Calculated properties

crystal & symmetry & observed & functional & volume [A^3/atom] \\
\hline
Ca4O3F2 & #12 & - & SevenNet-0+D3(BJ) (machine-learned potential) & 15 \\
calcium arsenide CaAs & #189 & volume = 26.39 Å³/atom (diffraction) & PET-OMat-S (machine-learned potential) & 27 \\
CsCd4PAs2 & P4/mmm & - & SevenNet-l3i5 (machine-learned potential) & 28 \\
ordered MoS1.5Se0.5 & #26 & - & PET-OMat-S+D3(BJ) (machine-learned potential) & 18 \\
Ga3NPSb & Imm2 & - & PET-MAD-S 1.6 (machine-learned potential) & 19 \\
lanthanum aluminate (LaAlO3) & #11 & LaAlO3 (Pm-3m): volume = 11.11 Å³/atom (diffraction) & DFT-HSE06 & 14 \\
ordered HfMo0.5W0.5S2Te2 & #8 & - & rev-vdW-DF2 & 23 \\
strontium metasilicate (SrSiO3) & #166 & SrSiO3 (C2/c): volume = 14.92 Å³/atom (293 K, diffraction) & rigid-ion Morse (force field) & 11 \\
La4PSb3 & Cmmm & - & SevenNet-l3i5 (machine-learned potential) & 33 \\
zirconium titanium silicide Zr2TiSi2 & #127 & - & DFT-PBEsol & 17 \\
zirconium tin sulfide ZrSnS4 & #15 & - & HSE06+D3 & 24 \\
magnesium chromium tungsten nitride Mg6CrWN8 & #8 & - & DFT-PBEsol & 12 \\